DFT results

Task: estimate the HSEsol result for CaMgP2Se6 (No. 163).
Answer: theoretical direct band gap 3.05 eV, crystal density 3.89 g/cc and energy relative to competing phases 25 meV per atom

Task: estimate the r²SCAN result for BaAg5 (No. 191).
Answer: atomic volume 22.7 A^3/atom
In the lab, it shows a volume of 21.94 Å³/atom (diffraction).

Task: estimate the r2SCAN disordered spins result for Ca3Mn2N2F4 (No. 71) (transition: Néel).
Answer: mean-field estimate of T_N from the spin-disordered state 1573 K

Task: estimate the r²SCAN result for MoN2Br2 (No. 12).
Answer: crystal density 4.13 g/cc, energy relative to competing phases 52 meV per atom, cohesive energy 4.03 eV per atom and N(E_F) 0.30 per eV per atom

Task: estimate the HSEsol result for K2SrBr4 (I-42d).
Answer: atomic volume 31.1 A^3/atom

Task: estimate the r2SCAN+U result for trirutile-type LiV2F6.
Answer: ΔH_f -3.16 eV per atom

Task: estimate the r²SCAN result for pyrite-type NiSe2 (nonmagnetic calculation).
Answer: atomic volume 17.3 A^3/atom
As measured, NiSe2 (Pa-3) has a volume of 17.67 Å³/atom (diffraction).

Q: What does r2SCAN+rVV10 give for CaMo3N6 (No. 193)?
A: The ΔH_f is -0.41 eV per atom.